First-principles data

| Formula | Symmetry | System | experiment | Theory | Remark | Result |
|---|---|---|---|---|---|---|
| tetragonal Hf3SiO8 (112) | I-42m | - | - | DFT (r2SCAN) | - | surface energy 1.66 J/m² |
| monoclinic Sc5ZrC4 | C2/m | - | - | DFT (r2SCAN) | - | bulk modulus 118 GPa |
| hexagonal LaAu2 | P6/mmm | no spin | - | DFT (r2SCAN) | - | volume 24.3 Å³ per atom |
| monoclinic Bi2CuSe3Cl | C2/m | - | - | r2SCAN+rVV10 | - | density 6.78 g/cm³; energy above competing phases 40 meV/atom; cohesive energy 3.16 eV/atom |
| tetragonal Fe2Pt (112) | I41/amd | - | - | DFT (r2SCAN) | - | work function 4.37 eV |
| monoclinic Cs4P2Se9 | C2/c | - | - | strained cells' levels (r2SCAN, without spin-orbit coupling) | - | holes' deformation potential 0.5 eV |
| Y4GaTe3 | P2/c | - | - | r2SCAN+rVV10 | - | shear modulus 37 GPa; Young's modulus 93 GPa |
| monoclinic TlV5Se8 | Cm | - | TlV5Se8 (C2/m): volume 19.62 Å³/atom (diffraction) | DFT (r2SCAN) | - | volume 21.3 Å³ per atom |
| monoclinic Sc4TiN5 | C2/m | - | - | DFT (r2SCAN) | - | net moment 0.00 μB per atom |
| monoclinic Sr3W2O9 | C2/c | - | - | r2SCANh | - | energy of formation -2.90 eV per atom |
| cubic Hf4Os3Ir (110) | Im-3m | - | - | DFT (r2SCAN) | - | surface energy 2.31 J/m² |
| ScInTe3 | R3m | (11-20) surface | - | r2SCAN+rVV10 | - | surface energy 0.59 J/m² |
| triclinic BaMg3GeN4 | P-1 | - | - | DFT (r2SCAN) | - | density 4.60 g/cm³; energy above competing phases -51 meV/atom; cohesive energy 4.23 eV/atom |
| LaAsTe | Pnma | - | volume 28.05 Å³/atom (153 K, diffraction) | rev-vdW-DF2 | - | volume 28.3 Å³ per atom |
| orthorhombic CaNdAl3O7 | Cmm2 | - | - | r2SCAN, quasi-harmonic to first order | - | mean linear thermal expansion at 300 K by r2SCAN 7.5 10⁻⁶/K; mean linear thermal expansion from 300 to 1000 K by r2SCAN 8.9 10⁻⁶/K; mean Grüneisen parameter at 300 K by r2SCAN 1.17; thermal pressure coefficient at 300 K by r2SCAN 2.65 MPa/K |
| monoclinic Cr2O3(PO4) | P21 | - | - | r2SCAN+U | without scattering by spins | lattice thermal conductivity along a at 300 K by the Boltzmann equation in r2SCAN+U 3.04 W/(m K); lattice thermal conductivity along b at 300 K by the Boltzmann equation in r2SCAN+U 1.95 W/(m K); lattice thermal conductivity along c at 300 K by the Boltzmann equation in r2SCAN+U 3.12 W/(m K); lattice thermal conductivity in its best direction at 300 K by the Boltzmann equation in r2SCAN+U 3.68 W/(m K); mean lattice thermal conductivity with one isotope of each element at 300 K by the Boltzmann equation in r2SCAN+U 2.55 W/(m K) |
| tetragonal Ag2BeSiS4 | I-4 | - | - | Boltzmann equation in r2SCAN | - | share of the lattice thermal conductivity that is tunnelling between modes at 300 K by the Boltzmann equation in r2SCAN 13.74 %; ratio of the lattice thermal conductivity in r2SCAN at 300 K in the best direction to that in the worst 1.24; lattice thermal conductivity in r2SCAN at 300 K in the worst direction 1.21 W/(m K); mean width of the phonons, as a share of their frequency, in r2SCAN at 300 K 3.7 %; mean lattice thermal conductivity at 300 K by the Boltzmann equation in r2SCAN 1.40 W/(m K) |
| trigonal Cu2GaAlO4 | P-3m1 | - | - | DFT (r2SCAN) | - | lattice thermal conductivity along a at 300 K by the Boltzmann equation in r2SCAN 32.56 W/(m K); lattice thermal conductivity along b at 300 K by the Boltzmann equation in r2SCAN 32.56 W/(m K); lattice thermal conductivity along c at 300 K by the Boltzmann equation in r2SCAN 52.48 W/(m K); free path beyond which half of the heat is carried at 300 K by the Boltzmann equation in r2SCAN 142.7 nm; mean lattice thermal conductivity with one isotope of each element at 300 K by the Boltzmann equation in r2SCAN 39.83 W/(m K); share of the heat-carrying phonons' scattering that is by four-phonon collisions at 300 K by the Boltzmann equation in r2SCAN 9.0 % |
| NaCl-type MgSe | - | - | - | derived from AMSET without the carriers' screening of phonons (r2SCAN's bands fitted to HSE06's, with spin-orbit coupling), and from the phonons' Boltzmann equation (r2SCAN) | - | peak figure of merit with holes at 600 K for the lattice scaled from 300 K 0.098 |
| orthorhombic TiB | Pnma | - | volume 10.67 Å³/atom (diffraction) | DFT (r2SCAN) | - | volume 10.6 Å³ per atom |
| cubic PaZrTc2 | Fm-3m | - | - | DFT (r2SCAN) | - | energy of formation -0.34 eV per atom |
| orthorhombic ZrRhCu (001) | Cmcm | - | - | DFT (PBEsol) | - | surface energy 2.02 J/m² |
| Sc11Ge10 | I4/mmm | - | - | r2SCAN, for the best-conducting or the mean polarisation | above a zero of ε1 at 0.25 eV that is too damped to count | energy of the lowest plasmon for the best-conducting or the mean polarisation 16.23 eV |
| rhombohedral Mn12Ge5 | R32 | - | - | DFT (r2SCAN) | - | shear modulus 40 GPa; Young's modulus 102 GPa |